vdW-DF-cx run on Ga2B2N2SbAs (space group Pm) finished: calculated band gap = 0.00 eV
DFT-PBE run on Al7InP6As2 (space group C2) finished: calculated band gap = 1.59 eV
DFT-PBE run on Fe3Co2Ni (space group P-3m1), (11-20) surface, 8.0 Å film finished: calculated band gap = 0.00 eV
DFT-PBE run on SnGeSb2Te5(010) slab (space group Cm, No. 8), d_slab = 6.2 Å finished: calculated band gap = 0.79 eV
DFT-PBE run on MoW3Si8 (space group Immm, No. 71) finished: calculated band gap = 0.00 eV
HSE06@PBE run on wurtzite GaN(10-10) slab (space group P63mc, No. 186), d_slab = 8.3 Å finished: calculated band gap = 2.86 eV [observed: bulk GaN (wurtzite, P63mc): band gap = 3.4 eV (optical)]
HSE06@PBE run on InAlO3 (space group P63/mmc, No. 194) finished: calculated band gap = 4.01 eV
SCAN run on Al2ScGaO6 (space group R3, No. 146) finished: calculated band gap = 5.32 eV
DFT (LDA) run on GeBi2Te4 (space group R-3m, No. 166) finished: calculated band gap = 0.60 eV [observed: band gap = 0.2 eV]
RPBE run on NbTiO4(100) slab (space group I-4m2, No. 119), d_slab = 5.9 Å finished: calculated band gap = 0.00 eV
LDA (VWN) run on B2 ScRu (space group Pm-3m) finished: calculated band gap = 0.00 eV
PBE0@PBE run on ZnCdTe2(11-20) slab (space group P3m1, No. 156), d_slab = 6.6 Å finished: calculated band gap = 3.38 eV
HSE06@PBE run on Cs3RbAs4O8 (space group Pm) finished: calculated band gap = 5.16 eV
rev-vdW-DF2 run on HfSnS3Se, sheet finished: calculated band gap = 0.00 eV
DFT-PBEsol run on rock-salt BiSc(001) slab, d_slab = 18.0 Å finished: calculated band gap = 0.00 eV
PBEsol+D3(BJ) run on Al3In3As5P (space group Cm, No. 8) finished: calculated band gap = 0.65 eV